{"formula": "orthorhombic CsErCdTe3", "sg": "Cmcm", "xc": "PBE", "volume [Å3/atom]": 39, "expt.": "volume 36.59 Å³/atom (293 K, diffraction)"}
{"formula": "monoclinic silver bismuth telluride (AgBiTe2)", "sg": "P2/m", "xc": "r2SCAN+rVV10", "E_f [eV atom⁻¹]": -0.1}
{"formula": "tetragonal LiEuOs4P4", "sg": "P4/mmm", "xc": "r²SCAN", "E_f [eV atom⁻¹]": -0.6}
{"formula": "CoRh3C", "sg": "Pm-3m", "xc": "r²SCAN", "D_calc [g cm⁻³]": 9.90, "cohesive energy [eV atom⁻¹]": 5.51, "density of states at the Fermi energy [per eV per atom]": 0.847}
{"formula": "BaHgSe2", "sg": "Pmc21", "xc": "HSE06", "calculated bandgap energy [eV]": 1.6, "expt.": "band gap 1.56 eV (optical diffuse reflectance spectroscopy)"}
{"formula": "cubic MgIrPdGa", "sg": "F-43m", "xc": "PBE", "E_f [eV atom⁻¹]": -0.6}
{"formula": "Li2ZrF6", "sg": "R-3", "xc": "HSE06+D3", "calculated bandgap energy [eV]": 8.8}
{"formula": "tetragonal Cs2RbK3Sb2", "sg": "P-4m2", "xc": "r²SCAN", "calculated bandgap energy [eV]": 1.5}